DFT (PBEsol) predicts that the (110) surface plane of chalcopyrite copper gallium diselenide [I-42d] (film thickness 5.9 Å) has a nearest-neighbor distance averaged over all atoms of 2.367 angstrom, a slab thickness d between the centres of the outermost atoms of 4.560 angstrom and a shortest interatomic distance d_min of 2.333 angstrom.
DFT (PBEsol) predicts that Cl replacing O (Cl_O) (site 2 of 7) in LaTa3O9 [C2/m] (1 of 18 replaced) has a ΔE_sub of 3.22 eV.
WC predicts that the (11-20) surface plane of Cd2PCl [R3m] (film thickness 6.5 Å) (remark: doubtful: it includes the strain energy of another functional's geometry) has a surface formation energy of 0.34 J/m2.
PET-OMat-S (machine-learned potential) gives a neutral Ga vacancy defect (Vac_Ga) in cubic gallium arsenide (As-rich case, periodic cell with 32 atoms) a defect formation enthalpy ΔHf of 2.29 eV.
SevenNet-l3i5 (machine-learned potential) gives CdHgS2 [P3m1] an E_f of -0.39 eV/atom.
DFT (PBE) gives the (100) surface of Na3HF2 [C2/m] (5.0 Å film) a slab thickness d between the centres of the outermost atoms of 3.361 angstrom and a shortest interatomic distance d_min of 2.284 angstrom.
rev-vdW-DF2 gives GeSnSTe [Amm2] a cell volume per atom of 25.9 Å3/atom.
DFT (PBE) predicts that the (001) surface of ZrS2 [P21/c] (12.4 Å film) has an electron affinity χ of 4.48 eV.
DFT (r2SCAN) predicts that the (001) surface plane of PdNiGeSi [P21] (film thickness 5.6 Å) has a surface formation energy of 0.91 J/m2.
RPBE predicts that the (11-20) surface of AgRu [P-6m2] (6.7 Å film) (remark: doubtful: it includes the strain energy of another functional's geometry) has a surface formation energy of 1.01 J/m2.
SevenNet-0 (machine-learned potential) gives the (101) surface plane of Zr2Fe [I4/mcm] (film thickness 10.4 Å) a surface formation energy of 1.69 J/m2.
DFT (r2SCAN) gives a neutral O vacancy defect (Vac_O) in a sheet of Bi2OS2 (20 atoms per supercell, pure elements as reference) a defect formation enthalpy ΔHf of 3.71 eV.
DFT (PBE) predicts that CaIrS2O [Cmcm] has an E_f of -1.09 eV/atom.
TPSS gives P replacing Se (P_Se) in 1T-titanium diselenide (5.56% P substitution) an electronic density of states near the Fermi level (within about 0.4 eV) of 0.288 states/eV per atom.
DFT (PBEsol) predicts that the (100) surface of FeTeS [Pmn21] (5.4 Å film) (remark: doubtful) has a nearest-neighbor distance averaged over all atoms of 2.191 angstrom, a slab thickness d between the centres of the outermost atoms of 3.819 angstrom and a shortest interatomic distance d_min of 2.058 angstrom.
SCAN gives a neutral Co vacancy defect (Vac_Co) in CoZnO3 [R-3] (40-atom supercell) a total magnetization of the cell of 11 μ_B and a maximum local spin moment of 0.761 μ_B.
WC predicts that the (100) surface plane of LaRh2As2 [P4/nmm] (film thickness 8.7 Å) (remark: doubtful: it includes the strain energy of another functional's geometry) has a surface formation energy of 1.20 J/m2.
DFT (PBEsol) gives a neutral interstitial H atom (H_i) in Au2Cu [P-3m1] (Au-rich case, periodic cell with 27 atoms) (remark: doubtful: it includes the strain energy of another functional's geometry) a defect formation enthalpy ΔHf of 0.06 eV.
DFT (PBE) gives the (100) surface plane of hafnium germanate (HfGeO4) [Cmmm] (film thickness 13.2 Å) an electron affinity χ of 6.71 eV.
DFT-LDA gives AlB5N6 [P31m] (remark: doubtful: it includes the strain energy of another functional's geometry) an enthalpy of mixing ΔH_mix from the P63mc end members AlN and BN of 132.4 meV atom⁻¹.
DFT (PBE) gives the (11-20) surface plane of silicon carbide (SiC) [P-6m2] (film thickness 9.3 Å) an IP of 5.02 eV. In the lab, SiC (phase not stated) shows an ionisation energy of 6.5 eV (approximate value).
r2SCAN0 predicts that Pd replacing Ti (Pd_Ti) in rutile titanium dioxide (12.5% Pd substitution) has a computed maximum bandgap in the neighbourhood of the Fermi energy of 3.109 eV and a computed HOMO-LUMO energy gap ΔEHL of 3.109 eV. In experiments on undoped TiO2 (rutile, P42/mnm), the band gap is 3.0 eV (direct).
DFT-LDA predicts that a neutral O interstitial in W3Mo5N8 [Pm] (32-atom cell) has an electronic density of states near the Fermi level (within about 0.4 eV) of 0.374 states/eV per atom.
PET-OMAD-S (machine-learned potential) gives a neutral W vacancy defect (Vac_W) (site 1 of 2) in tungsten mononitride (WN) [P63/mmc] (N-rich case, periodic cell with 32 atoms) a defect formation enthalpy ΔHf of -1.81 eV.
DFT (PBE) predicts that a neutral La vacancy defect (Vac_La) (site 3 of 3) in La3YO6 [Pm] (30-atom supercell) has an avg. 1NN radial relaxation around the defect (+ outward, − inward) of 0.296 angstrom and a displacement d_max of the most displaced host atom of 0.780 angstrom.
r2SCAN+D3(BJ) gives CaBe2Ge2 [P4/nmm] (remark: doubtful: it includes the strain energy of another functional's geometry) an E_f of -0.31 eV/atom.
DFT (PBEsol) gives In2GeSiO7 [Cm] a bulk modulus of 132 GPa.
DFT (PBEsol) predicts that PtPd2NiSi4 [Pm] has an electronic density of states near the Fermi level (within about 0.4 eV) of 0.268 states/eV per atom.
DFT (PBEsol) gives Na3PS4 [I-43m] a unit cell dimension a of 6.918 angstrom, a ρ of 2.289 g/cc, a nearest-neighbor distance averaged over all atoms of 2.349 angstrom and a shortest interatomic distance d_min of 2.063 angstrom. In the lab, it shows a = 6.978 Å (powder) and a density of 2.2 g/cm³ (cubic, approximate value).
PBE+D3(BJ) predicts that a sheet of 1T-PtSSe (2-layer slab) has a computed Eg (direct) of 0.896 eV.
DFT (PBE) predicts that Lu replacing Ba (Lu_Ba) in BaCaF4 [R-3m] (1 of 4 replaced) has a unit cell dimension a of 4.077 angstrom, a c lattice constant of 20.70 angstrom, a ⟨dNN⟩ (dopant site, 8-fold coordination) of 2.357 angstrom and a volume change per atom of -4.270 %.
MACE-MPA-0 (machine-learned potential) gives Zr2ScRu3P3 [Amm2] a polycrystalline shear modulus in the Voigt-Reuss-Hill approximation of 89.89 GPa, a Young's modulus (Voigt–Reuss–Hill average) of 237.4 GPa, a highest zone-center phonon frequency of the computed cell of 359.7 cm⁻¹, an enthalpy of mixing ΔH_mix from the P-62m end members ScRuP and ZrRuP of -3.255 meV atom⁻¹, a Poisson's ratio (Voigt–Reuss–Hill average) of 0.321 and a speed of sound (longitudinal, polycrystalline) of 6.731 km s⁻¹.